DFT results

1. orthorhombic calcium manganese oxide CaMnO3 in Cmcm: PBEsol mass density 2.961 g/cm^3, average nearest-neighbour interatomic distance 1.861 Å, lattice constant a 5.508 Å, unit-cell edge length b 10.94 Å, lattice constant c 5.324 Å, mean distance between the calcium site and the 5 closest atoms 2.294 Å
2. orthorhombic LaFeIrAsP in C222: PBEsol enthalpy of formation -0.86 eV atom⁻¹
3. orthorhombic Y2SiO5 in Pnma: SCAN0 theoretical VBM–CBM gap 7.11 eV [experiment: Y2SiO5 (C2/c): optical gap 6.69 eV (8 K)]
4. zinc-blende TaC: LAK enthalpy of formation -0.25 eV atom⁻¹ [experiment: TaC (Fm-3m): formation enthalpy -144.1 kJ/mol (298 K)]
5. triclinic ZrICl in P1, P1 site ordering: r²SCAN+D3(BJ) hole effective mass (harmonic mean over directions) 0.985 mₑ, E − E(C2/m ordering) 36.58 meV atom⁻¹
6. monoclinic ordered CuInSi0.5Ge0.5Se4 in C2: PBEsol hole effective mass (harmonic mean over directions) 0.268 mₑ
7. trigonal ordered NaNbSe1.5S0.5 in P3m1: PBEsol lattice constant a 3.479 Å, lattice constant c 14.75 Å, mass density 5.379 g/cm^3, average nearest-neighbour interatomic distance 2.640 Å
8. rhombohedral Hf2V2C3N in R-3m: r²SCAN elastic stiffness constant C33 497.8 GPa, elastic stiffness constant C44 205.3 GPa, isotropic Poisson ratio (VRH) 0.219, polycrystalline longitudinal sound velocity 7.221 km s⁻¹, polycrystalline shear wave velocity 4.332 km s⁻¹, θ_D from elastic constants 651.1 K